DFT results

SCAN run on Ba2LaTaO6 [Fm-3m] finished: computed band gap = 3.97 eV
mBJ run on LaLuScAlO6 [No. 146] finished: computed smallest direct gap = 4.476 eV
optB86b-vdW run on Ti2AgCu3 [No. 156] finished: density of states within about 0.2 eV of the Fermi level = 0.840 states/eV per atom
PBE run on Sr2MnCoO6 [No. 225] finished: volume = 11.4 Å³/atom
PBE run on half-Heusler TiPtGe, +0.8% axial strain in the [001] direction finished: lowest optical phonon at the zone centre (negative if imaginary) = 187.3 cm⁻¹, mean electronic relative permittivity = 19.89, long-wavelength refractive index (mean over directions) = 4.460
MACE-MPA-0 (machine-learned potential) run on Sc6VTe2 [No. 189] finished: elastic constant C44 = 43.64 GPa, Poisson's ratio (Hill average) = 0.302, longitudinal speed of sound in a polycrystal = 4.557 km/s, transverse speed of sound in a polycrystal = 2.425 km/s, elastic Debye temperature = 286.0 K
PBEsol run on SnSi2O6 [No. 5] finished: electron effective mass = 0.57 m_e
PBEsol run on GaVC2 [No. 8], biaxially strained by +3% in the (001) plane finished: energy relative to the unstrained cell = 17.14 meV/atom, mean in-plane stress, positive in tension = 7.639 GPa
PBE+D3 run on HgSnS3 [No. 148] finished: electron effective mass = 0.08 m_e
PBE run on Y2CoC4 [No. 72] finished: magnetic moment = 0.06 μB/atom
MACE-MPA-0 (machine-learned potential) run on HgSO4 [No. 31] finished: volume = 13.8 Å³/atom [lab value: volume 12.65 Å³/atom (diffraction)]
PBE run on Ti3VB4 [No. 6], (001)-plane biaxial strain: +3%, cell clamped out of plane finished: density of states within about 0.2 eV of the Fermi level = 0.548 states/eV per atom, energy relative to the unstrained cell = 29.55 meV/atom, mean in-plane stress, positive in tension = 14.45 GPa
PBEsol run on MnB2VO6 [No. 148], +1.12% [11-20]/[1-100] shear strain finished: magnetic moment = 0.60 μB/atom
PBEsol run on CdSbS2Br [No. 12] finished: computed smallest direct gap = 1.582 eV
revPBE run on CdFeO2 [P4/mmm] finished: density of states within about 0.2 eV of the Fermi level = 0.512 states/eV per atom, mean Fermi velocity = 3.525 10⁵ m/s, spin polarisation near the Fermi level = -64.48 %, largest spin moment on one atom = 2.669 μB
PBE run on MoO3, sheet, +0.75% biaxial strain in its plane finished: hole mass (harmonic mean over directions) = 1.268 m_e, energy relative to the unstrained cell = 0.558 meV/atom, mean in-plane stress, positive in tension = 0.974 N/m